Task: estimate the DFT-PBEsol result for SnCdAu<sub>10</sub> [C2] (under biaxial strain of +0.75% in the (001) plane).
Answer: lattice parameter along the a axis 10.08 Å, b 5.184 Å, c-axis length 8.585 Å, ρ<sub>calc</sub> 17.02 g cm⁻³, average distance from each atom to its closest neighbor 2.844 Å and minimum first-shell coordination distance d<sub>min</sub> of Cd 2.839 Å

Q: What does DFT (LDA) give for TiW2HfSi4 [Pmm2] (+1.2% biaxial strain in the (001) plane)?
A: The lattice parameter along the a axis is 3.004 Å, the b is 8.010 Å, the c-axis length is 5.060 Å, the ρ<sub>calc</sub> is 9.632 g cm⁻³, the average distance from each atom to its closest neighbor is 2.585 Å and the minimum first-shell coordination distance d<sub>min</sub> of Hf is 2.717 Å.

Task: estimate the DFT-PBEsol result for Ga3V3N8 [P-6] (+1.5% uniaxial strain along [0001]).
Answer: lattice parameter along the a axis 8.097 Å, c-axis length 3.184 Å, ρ<sub>calc</sub> 4.354 g cm⁻³, average distance from each atom to its closest neighbor 1.791 Å, minimum first-shell coordination distance d<sub>min</sub> of N 1.731 Å and maximum first-shell N–neighbour separation r<sub>max</sub> 1.988 Å

In experiments on unstrained GeO2 (amorphous, vitreous), the density is 3.637 g/cm³ (298 K).
Q: What does DFT-PBE give for GeO<sub>2</sub> (germanium(IV) oxide) [C2/c] (under biaxial strain of +0.8% in the (001) plane)?
A: The lattice parameter along the a axis is 9.315 Å, the b is 5.105 Å, the c-axis length is 9.237 Å, the ρ<sub>calc</sub> is 3.448 g cm⁻³, the average distance from each atom to its closest neighbor is 1.752 Å and the minimum first-shell coordination distance d<sub>min</sub> of Ge is 1.736 Å.

Task: estimate the PBE+D3(BJ) result for ReSSe [P-3m1] (under biaxial strain of -2% in the (0001) plane).
Answer: lattice parameter along the a axis 3.093 Å, c-axis length 12.77 Å, ρ<sub>calc</sub> 9.333 g cm⁻³, average distance from each atom to its closest neighbor 2.436 Å, minimum first-shell coordination distance d<sub>min</sub> of Se 2.593 Å and maximum first-shell Se–neighbour separation r<sub>max</sub> 2.593 Å

When CaY2Se4 (Yb3Se4 type) at ambient pressure is measured, the density is 4.47 g/cm³ (X-ray).
Q: What does DFT-PBEsol give for CaY<sub>2</sub>Se<sub>4</sub> [P3m1] (at 1.5 GPa)?
A: The lattice parameter along the a axis is 4.757 Å, the c-axis length is 11.84 Å, the ρ<sub>calc</sub> is 3.822 g cm⁻³, the average distance from each atom to its closest neighbor is 2.646 Å and the mean radius of the first coordination shell around the calcium site is 2.658 Å.

Task: estimate the DFT-PBE result for VTaN<sub>2</sub> [P-6].
Answer: lattice parameter along the a axis 5.085 Å, c-axis length 5.642 Å, ρ<sub>calc</sub> 10.25 g cm⁻³, average distance from each atom to its closest neighbor 2.018 Å, minimum first-shell coordination distance d<sub>min</sub> of V 1.931 Å and maximum first-shell V–neighbour separation r<sub>max</sub> 2.091 Å

Q: What does DFT-PBEsol give for MnPt<sub>2</sub>Co<sub>3</sub> [P4/mmm]?
A: The lattice parameter along the a axis is 2.698 Å, the c-axis length is 10.00 Å, the ρ<sub>calc</sub> is 14.19 g cm⁻³ and the average distance from each atom to its closest neighbor is 2.490 Å.

Q: What does DFT-PBEsol give for SnSi4C2Ge3 [Cm] (+1% uniaxial strain along [001])?
A: The lattice parameter along the a axis is 12.13 Å, the b is 3.648 Å, the c-axis length is 8.962 Å, the ρ<sub>calc</sub> is 4.533 g cm⁻³, the average distance from each atom to its closest neighbor is 2.070 Å and the minimum first-shell coordination distance d<sub>min</sub> of Si is 1.886 Å.

Task: estimate the DFT-PBE result for TaZrCSi [R3m] (at 6 GPa).
Answer: lattice parameter along the a axis 3.190 Å, c-axis length 19.93 Å, ρ<sub>calc</sub> 8.858 g cm⁻³, average distance from each atom to its closest neighbor 2.336 Å, minimum first-shell coordination distance d<sub>min</sub> of C 2.180 Å and maximum first-shell C–neighbour separation r<sub>max</sub> 2.274 Å

In experiments on unstrained ZnSnP2 (I-42d), a = 5.65, c = 11.3 Å. In experiments on unstrained ZnSnP2 (chalcopyrite, I-42d), the density is 4.53 g/cm³ (from lattice constants).
Task: estimate the DFT-PBEsol result for chalcopyrite zinc tin diphosphide [I-42d] (+1.5% strain applied along the [001] axis).
Answer: lattice parameter along the a axis 5.596 Å, c-axis length 11.45 Å, ρ<sub>calc</sub> 4.558 g cm⁻³, average distance from each atom to its closest neighbor 2.406 Å, minimum first-shell coordination distance d<sub>min</sub> of Sn 2.522 Å and maximum first-shell Sn–neighbour separation r<sub>max</sub> 2.522 Å

Q: What does rev-vdW-DF2 give for SnGeSeTe [Pm] (-0.8% strain applied along the [010] axis)?
A: The lattice parameter along the a axis is 4.637 Å, the b is 4.136 Å, the c-axis length is 11.61 Å, the ρ<sub>calc</sub> is 5.935 g cm⁻³, the average distance from each atom to its closest neighbor is 2.729 Å and the minimum first-shell coordination distance d<sub>min</sub> of Te is 2.757 Å.

As measured, Sc3GaC (Pm-3m) has a = 4.47 Å (powder).
Task: estimate the DFT-PBE result for Sc3GaC [Pm-3m].
Answer: lattice parameter along the a axis 4.483 Å, ρ<sub>calc</sub> 3.992 g cm⁻³ and average distance from each atom to its closest neighbor 2.427 Å

Experimentally, MgSnO3 (R-3) has a = 5.25, c = 14.09 Å (ilmenite, X-ray diffraction).
Task: estimate the DFT-PBEsol result for ilmenite-type magnesium metastannate [R-3].
Answer: lattice parameter along the a axis 5.279 Å, c-axis length 14.10 Å, ρ<sub>calc</sub> 5.593 g cm⁻³, average distance from each atom to its closest neighbor 2.045 Å, minimum first-shell coordination distance d<sub>min</sub> of Sn 2.041 Å and maximum first-shell Sn–neighbour separation r<sub>max</sub> 2.139 Å

Task: estimate the PBE+D3(BJ) result for Mo<sub>2</sub>Se<sub>3</sub>Te [P3m1] (under biaxial strain of +0.5% in the (0001) plane).
Answer: lattice parameter along the a axis 3.348 Å, c-axis length 12.94 Å, ρ<sub>calc</sub> 7.358 g cm⁻³, average distance from each atom to its closest neighbor 2.566 Å, minimum first-shell coordination distance d<sub>min</sub> of Se 2.531 Å and maximum first-shell Se–neighbour separation r<sub>max</sub> 2.544 Å

Q: What does DFT-PBEsol give for BiNiO<sub>3</sub> (bismuth nickel oxide) [R3c] (under biaxial strain of -0.5% in the (0001) plane)?
A: The lattice parameter along the a axis is 5.398 Å, the c-axis length is 13.14 Å, the ρ<sub>calc</sub> is 9.487 g cm⁻³, the average distance from each atom to its closest neighbor is 2.014 Å, the minimum first-shell coordination distance d<sub>min</sub> of Bi is 2.360 Å and the maximum first-shell Bi–neighbour separation r<sub>max</sub> is 2.393 Å.

Task: estimate the DFT-PBEsol result for Al<sub>3</sub>In<sub>2</sub>NP<sub>4</sub> [Cm].
Answer: lattice parameter along the a axis 12.90 Å, b 3.788 Å, c-axis length 9.455 Å, ρ<sub>calc</sub> 3.755 g cm⁻³, average distance from each atom to its closest neighbor 2.261 Å and angle β between the conventional lattice vectors a and c 120.9 °

In the lab, unstrained HgSe (F-43m) shows a density of 8.25 g/cm³ (300 K).
Task: estimate the PBE+D3(BJ) result for cinnabar-type mercury(II) selenide (under biaxial strain of +0.75% in the (0001) plane).
Answer: lattice parameter along the a axis 4.312 Å, c-axis length 9.710 Å, ρ<sub>calc</sub> 8.906 g cm⁻³, average distance from each atom to its closest neighbor 2.551 Å, minimum first-shell coordination distance d<sub>min</sub> of Hg 2.551 Å and maximum first-shell Hg–neighbour separation r<sub>max</sub> 2.551 Å

Task: estimate the PBE+D3(BJ) result for In<sub>2</sub>SeS [P3m1] (at 1.5 GPa).
Answer: lattice parameter along the a axis 3.917 Å, c-axis length 15.93 Å, ρ<sub>calc</sub> 5.344 g cm⁻³, average distance from each atom to its closest neighbor 2.582 Å, minimum first-shell coordination distance d<sub>min</sub> of S 2.534 Å and maximum first-shell S–neighbour separation r<sub>max</sub> 2.535 Å

Q: What does DFT-PBE give for Sc3Al2N5 [R-3m]?
A: The lattice parameter along the a axis is 3.086 Å, the c-axis length is 37.49 Å, the ρ<sub>calc</sub> is 4.170 g cm⁻³, the average distance from each atom to its closest neighbor is 2.156 Å, the minimum first-shell coordination distance d<sub>min</sub> of Al is 2.112 Å and the maximum first-shell Al–neighbour separation r<sub>max</sub> is 2.113 Å.

Q: What does DFT-PBE give for Al<sub>4</sub>CaSrSi<sub>4</sub> [P2/m]?
A: The lattice parameter along the a axis is 7.217 Å, the b is 4.194 Å, the c-axis length is 7.264 Å, the ρ<sub>calc</sub> is 2.628 g cm⁻³, the average distance from each atom to its closest neighbor is 2.632 Å and the angle β between the conventional lattice vectors a and c is 90.01 °.

Q: What does DFT-PBE give for In<sub>2</sub>Sc<sub>5</sub>N<sub>7</sub> [I4/mmm] (+1.5% strain applied along the [001] axis)?
A: The lattice parameter along the a axis is 3.217 Å, the c-axis length is 32.72 Å, the ρ<sub>calc</sub> is 5.420 g cm⁻³, the average distance from each atom to its closest neighbor is 2.264 Å, the minimum first-shell coordination distance d<sub>min</sub> of In is 2.275 Å and the maximum first-shell In–neighbour separation r<sub>max</sub> is 2.417 Å.

Task: estimate the DFT-PBEsol result for AlCuNiRu [P4mm] (+1% strain applied along the [001] axis).
Answer: lattice parameter along the a axis 2.903 Å, c-axis length 5.723 Å, ρ<sub>calc</sub> 8.616 g cm⁻³, average distance from each atom to its closest neighbor 2.475 Å, minimum first-shell coordination distance d<sub>min</sub> of Ru 2.545 Å and maximum first-shell Ru–neighbour separation r<sub>max</sub> 2.903 Å

Q: What does DFT-r2SCAN give for SnAl<sub>2</sub>SrO<sub>6</sub> [R32]?
A: The lattice parameter along the a axis is 5.259 Å, the c-axis length is 13.03 Å, the ρ<sub>calc</sub> is 5.686 g cm⁻³ and the average distance from each atom to its closest neighbor is 1.961 Å.

Q: What does DFT-PBE give for Mn6TeSe5 [R32]?
A: The lattice parameter along the a axis is 6.659 Å, the c-axis length is 18.66 Å, the ρ<sub>calc</sub> is 5.924 g cm⁻³ and the average distance from each atom to its closest neighbor is 2.640 Å.

Task: estimate the rev-vdW-DF2 result for ZnPbSe<sub>2</sub> [P-6m2].
Answer: lattice parameter along the a axis 4.057 Å, c-axis length 17.46 Å, ρ<sub>calc</sub> 5.745 g cm⁻³ and average distance from each atom to its closest neighbor 2.596 Å

When K2MnF4 (I4/mmm) is measured, a = 4.174, c = 13.272 Å (K2NiF4 type) and the density is 3 g/cm³ (K2NiF4 type, pycnometry).
Task: estimate the DFT-PBEsol result for K2NiF4-type dipotassium manganese tetrafluoride.
Answer: lattice parameter along the a axis 4.158 Å, c-axis length 13.11 Å, ρ<sub>calc</sub> 3.064 g cm⁻³, average distance from each atom to its closest neighbor 2.221 Å, minimum first-shell coordination distance d<sub>min</sub> of K 2.568 Å and maximum first-shell K–neighbour separation r<sub>max</sub> 2.946 Å

Task: estimate the DFT-r2SCAN result for NbTaLuLaO<sub>8</sub> [P2].
Answer: lattice parameter along the a axis 5.178 Å, b 5.583 Å, c-axis length 5.371 Å, ρ<sub>calc</sub> 7.698 g cm⁻³, average distance from each atom to its closest neighbor 1.985 Å and angle β between the conventional lattice vectors a and c 96.12 °

Task: estimate the PBE+U result for MnCrP<sub>2</sub>O<sub>8</sub> [P2<sub>1</sub>/m].
Answer: lattice parameter along the a axis 4.833 Å, b 5.876 Å, c-axis length 9.839 Å and angle β between the conventional lattice vectors a and c 91.70 °

Task: estimate the DFT-PBEsol result for Fe<sub>7</sub>O<sub>8</sub> [R-3m] (-3% strain applied along the [0001] axis).
Answer: lattice parameter along the a axis 5.916 Å, c-axis length 14.53 Å, ρ<sub>calc</sub> 5.872 g cm⁻³, maximum first-shell Fe–neighbour separation r<sub>max</sub> 2.106 Å and average transverse strain 1.242 %

Q: What does DFT-PBE give for GaFe<sub>6</sub>Sb [P-6m2] (NM calculation)?
A: The lattice parameter along the a axis is 5.208 Å, the c-axis length is 4.087 Å, the ρ<sub>calc</sub> is 9.107 g cm⁻³ and the average distance from each atom to its closest neighbor is 2.484 Å.

Task: estimate the DFT-PBEsol result for ZrHfGe<sub>2</sub>Se<sub>8</sub> [C222].
Answer: lattice parameter along the a axis 7.224 Å, b 12.49 Å, c-axis length 7.221 Å, ρ<sub>calc</sub> 5.335 g cm⁻³, average distance from each atom to its closest neighbor 2.551 Å and minimum first-shell coordination distance d<sub>min</sub> of Zr 2.626 Å